Simulation summary

1. ZrNb5N6 (R32): PBEsol lattice parameter a 5.175 Å, lattice constant c 16.49 Å, calculated density 8.333 g/cm3, mean NN distance 2.183 Å, minimum first-shell distance around Nb 2.170 Å, largest Nb–ligand distance in the first coordination shell 2.210 Å
2. ZrMoN2 (P-3m1, trigonal), biaxially strained by +3% in the (11-20) plane, cell otherwise fixed: r2SCAN+rVV10 (remark: doubtful) average Fermi velocity 3.329 10⁵ m/s
3. RuCo3Si8 (R-3m, rhombohedral), uniaxially strained by +2.4% along [1-100], zero transverse strain: PBE mean NN distance 2.327 Å, minimum first-shell distance around Co 2.275 Å, largest Co–ligand distance in the first coordination shell 2.371 Å
4. InAlSb2 (P3m1, trigonal), P3m1 ordering, 17% unlike pairs: PBEsol energy relative to the P3m1 ordering with 33% unlike pairs 0.828 meV per atom
5. FeMnB (Ima2, orthorhombic): PET-OMat-S (machine-learned potential) lowest optical-branch frequency at the BZ center (negative for an imaginary mode) 189.4 cm^-1
6. GaBNP (P3m1, trigonal): PBEsol E_f -0.48 eV/atom
7. rock-salt BaS (Fm-3m, cubic): WC Poisson's ratio from the Hill-averaged bulk and shear moduli 0.261, vL (polycrystal) 4.317 km/s, vt (polycrystal) 2.457 km/s, Debye temperature from elastic constants 256.0 K
8. CuO (P42/mmc, tetragonal): PBEsol (remark: without LO-TO splitting) highest Γ-point phonon frequency 542 cm^-1; vs experiment: CuO (monoclinic tenorite, C2/c): highest zone-centre phonon 633.5 cm⁻¹ (powder, in situ Raman)
9. HfZrTaNb2N5 (Imm2), +1.2% shear strain between [001] and [100]: r2SCAN mean NN distance 2.198 Å, minimum first-shell distance around N 2.167 Å, largest N–ligand distance in the first coordination shell 2.340 Å
10. TaNbGe2Si2 (Cm, monoclinic): PET-OMAD-S (machine-learned potential) Voigt–Reuss–Hill shear modulus 99.07 GPa, Young's modulus E in the Hill approximation 244.7 GPa
11. W2SiGeO8 (Pm, monoclinic): SevenNet-l3i5+D3(BJ) (machine-learned potential) (remark: doubtful: it relaxed to a cell whose proportions differ from the given one's by over 8%) B0 244 GPa
12. YTaO4 (P-4m2, tetragonal), at 12 GPa: PBEsol volume change -5.379 %
13. BaYbPBr (R3m): MACE-MPA-0+D3(BJ) (machine-learned potential) V/N 31.0 Å^3/atom
14. Y2ScInN4 (R3m, rhombohedral), (0001) in-plane biaxial strain of -1.5%: PBEsol conduction-band effective mass 0.35 m_e
15. PbSnO2Se (P4/mmm): PBEsol DOS near EF (about ±0.2 eV) 0.082 states/eV per atom
16. LaNi2Zn (P63/mmc, hexagonal), (10-10) in-plane biaxial strain of +1.5%: MACE-MPA-0 (machine-learned potential) V/N 16.8 Å^3/atom
17. CuAlNF (P3m1, trigonal): HSEsol calculated direct band gap 3.065 eV
18. HfZrO4 (Cmmm, orthorhombic): PBEsol relative total energy (I41/a phase taken as zero) 30.46 meV per atom
19. Ni3C (R-3c, rhombohedral): PW91 V/N 9.9 Å^3/atom
20. LiAuGa2 (Fm-3m, cubic): PBEsol DOS near EF (about ±0.2 eV) 0.269 states/eV per atom, average Fermi velocity 10.50 10⁵ m/s, Voigt–Reuss–Hill shear modulus 15.71 GPa, Young's modulus E in the Hill approximation 44.29 GPa, elastic stiffness c11 85.50 GPa, elastic stiffness c12 79.55 GPa
21. Ta2TiCN2 (Pm, monoclinic): WC (remark: doubtful: it includes the strain energy of another functional's geometry) E_f -1.18 eV/atom
22. W2Mo2S3Se5 (P3m1, trigonal), at 2 GPa: LDA V/N 18.0 Å^3/atom
23. WZ GaAs: r2SCAN calculated direct band gap 0.942 eV; vs experiment: GaAs (F-43m): band gap 1.42 eV (300 K, bulk)
24. InGa2P2Sb (Imm2, orthorhombic): PBEsol DOS near EF (about ±0.2 eV) 0.016 states/eV per atom
25. 6H-SiC, under uniaxial strain of -0.5% in the [11-20] direction: GLLB-SC directionally averaged hole effective mass (harmonic mean) 0.581 m_e; vs experiment: unstrained SiC (6H, P63mc): hole mass 1 m_e (single overall value)
26. Si5C4Ge (R3m): LDA (remark: doubtful) DOS near EF (about ±0.2 eV) 0.126 states/eV per atom
27. Fe2Si (P63/mmc, hexagonal), at 6 GPa: PBEsol volume change -2.615 %
28. half-Heusler TiCoSb (F-43m, cubic): PBE calculated direct band gap 1.698 eV
29. Ti2Sn3S5Se5 (P3m1, trigonal), (0001) in-plane biaxial strain of +3%: PET-OMAD-S+D3(BJ) (machine-learned potential) V/N 21.6 Å^3/atom
30. Cu3Se2 (P-421m): PBE+SOC DOS near EF (about ±0.2 eV) 0.838 states/eV per atom
31. InAl3O6 (R3), -1% biaxial strain in the (0001) plane: HSE06@PBE calculated direct band gap 5.626 eV
32. TiPtNi (Imm2, orthorhombic): PBE calculated band gap 0.00 eV